Simulation summary

formula & symmetry & system & lab value & theory & remark & result \\
\hline
As$_4$LaSc$_3$Se$_4$ & Pm & - & - & MACE-MPA-0 (machine-learned potential) & without LO-TO splitting & highest optical phonon frequency at Γ 229 1/cm \\
Br$_3$CsLi$_2$ & P$\bar{4}$m2 & - & - & DFT-r2SCAN & - & compression modulus 19 GPa \\
Cu$_2$Ga$_4$VZr & P4mm & +3% uniaxial deformation along [100] & - & DFT-HSE06 & - & average volume per atom 15 A^3/atom \\
Ga$_2$InSe$_2$Te & P3m1 & (0001) plane strained biaxially by -2% & - & PET-OMAD-S+D3(BJ) (machine-learned potential) & - & average volume per atom 25 A^3/atom \\
ordered ScBiTe$_{0.5}$Se$_{0.5}$ & P4mm & (100) plane strained biaxially by -1% & - & DFT-PBEsol & - & theoretical VBM–CBM gap 0.0 eV \\
MoNbW$_5$ & Cm & (001) plane strained biaxially by +3% & - & DFT-r2SCAN & - & longest Nb bond length in the first coordination shell 2.836 Å; out-of-plane strain normal to (001) -2.318 % \\
AsP$_2$S$_6$Tl & P2$_1$ & - & - & PET-MAD-S 1.6 (machine-learned potential) & without LO-TO splitting & highest optical phonon frequency at Γ 646 1/cm \\
Li$_2$MnSe$_4$Zr & P2/m & spin polarization neglected & - & DFT-r2SCAN & - & mean density of states in a window of roughly ±0.4 eV centred on E$_F$ 0.772 states/eV per atom; E − E$_{FM}$ (FM-initialized reference) 2681 meV per Mn atom \\
Ag$_3$InPd$_3$Sb & Imm2 & (010) plane strained biaxially by -2.4% & - & rev-vdW-DF2 & - & mean density of states in a window of roughly ±0.2 eV centred on E$_F$ 0.382 states/eV per atom \\
alpha-cristobalite silica & P4$_1$2$_1$2 & - & SiO2 (amorphous, fused silica): band gap 9.0 eV (298 K) & evGW0@r2SCAN & - & theoretical VBM–CBM gap 9.2 eV \\
MoN$_2$Ta & Pmm2 & ordered Pmm2 structure with 33% unlike-atom pairs & - & DFT-PBEsol & - & average volume per atom 10 A^3/atom \\
LiCuZnHfS4 & P222 & +2% uniaxial strain along [010], other dimensions held & - & DFT-HSE06 & - & mean distance to the closest neighbouring atom 2.383 Å; smallest first-neighbour distance of lithium 2.427 Å; longest Li bond length in the first coordination shell 2.427 Å \\
Al$_2$Ga$_3$N$_4$Sb & Cm & - & - & DFT-r2SCAN & - & average volume per atom 13 A^3/atom \\
Co$_2$La$_3$NiSn$_3$ & P$\bar{6}$2m & - & - & DFT-r2SCAN & - & average volume per atom 22 A^3/atom \\
Ag$_7$Cu$_2$ & P$\bar{3}$1m & at 12 gigapascals & - & DFT-HSE06 & - & theoretical VBM–CBM gap 0.0 eV \\
C16H8S3 & P212121 & - & - & vdW-DF-cx & - & theoretical VBM–CBM gap 2.8 eV \\
AsMgZr$_3$ & Pm$\bar{3}$m & - & - & MACE-MPA-0 (machine-learned potential) & - & compression modulus 80 GPa \\
ZnMnAsO & P4/nmm & spins up-up-down-down & - & DFT-r2SCAN & - & magnetic moment 0.0 Bohr magnetons per atom \\
orthorhombic BaSi2 & Pnma & +3.6% biaxial strain in the (100) plane, other dimensions held & unstrained BaSi2 (orthorhombic, BaSi2 type, Pnma): band gap 1.3 eV (300 K, indirect; one of two listed values) & r2SCANh & - & theoretical VBM–CBM gap 1.5 eV \\
delta′-niobium nitride & P6$_3$/mmc & - & volume 10.55 Å³/atom (diffraction) & DFT-PBEsol & - & average volume per atom 10 A^3/atom \\
CdCl$_6$InRb & P312 & - & - & DFT-PBEsol & - & stiffness matrix element C33 15.76 GPa; stiffness matrix element C44 6.84 GPa; polycrystalline Poisson's ratio ν (Hill average) 0.329; speed of sound (longitudinal, polycrystalline) 2.857 km/s; speed of sound (shear waves, polycrystal) 1.444 km/s; elastic Debye temperature θ$_D$ 153.4 K \\
C$_3$Si$_2$V & P3m1 & at 6 gigapascals & - & DFT-r2SCAN & - & average volume per atom 10 A^3/atom \\
AgZn$_5$ & Cmmm & - & - & DFT (LDA) & without LO-TO splitting & highest optical phonon frequency at Γ 234 1/cm \\
AsCsNa$_2$Se$_4$ & I$\bar{4}$2m & - & - & DFT-PBEsol & - & G$_H$ 6.58 GPa; Hill-averaged Young's modulus 17.72 GPa; stiffness matrix element C11 39.21 GPa; stiffness matrix element C12 18.34 GPa; stiffness matrix element C13 11.17 GPa \\
HfS$_6$VZr & P3m1 & - & - & rev-vdW-DF2 & - & theoretical VBM–CBM gap 0.0 eV \\
TaW3Se5Te3 & P3m1 & - & - & DFT-HSE06 & - & mean density of states in a window of roughly ±0.4 eV centred on E$_F$ 0.395 states/eV per atom \\
Al$_5$RhZr & P4/mmm & (100) biaxial strain, ε$_∥$ = -2.4%, ε$_⊥$ = 0 & - & DFT-PBEsol & - & mean density of states in a window of roughly ±0.2 eV centred on E$_F$ 0.319 states/eV per atom; strain energy E$_s$ 20.15 meV/atom; mean in-plane stress σ$_∥$ (positive = tensile) -8.333 GPa \\
Cd$_2$FeNiZn$_4$ & P4/mmm & - & - & DFT-PBEsol & - & average volume per atom 14 A^3/atom \\
ordered WGe$_{0.75}$Si$_{1.25}$ & Cm & - & - & LAK & - & mean density of states in a window of roughly ±0.4 eV centred on E$_F$ 0.114 states/eV per atom \\
Sc3Y2Ga2N7 & R3m & - & - & DFT-HSE06 & - & theoretical minimum direct band gap 2.123 eV \\
UWB4 & Cmmm & - & - & BLYP & - & mean density of states in a window of roughly ±0.4 eV centred on E$_F$ 0.807 states/eV per atom; spin polarization near E$_F$ 18.00 % \\
MoO$_{12}$Sc$_6$ & R$\bar{3}$ & - & - & PET-OMat-S (machine-learned potential) & without LO-TO splitting & highest optical phonon frequency at Γ 750 1/cm \\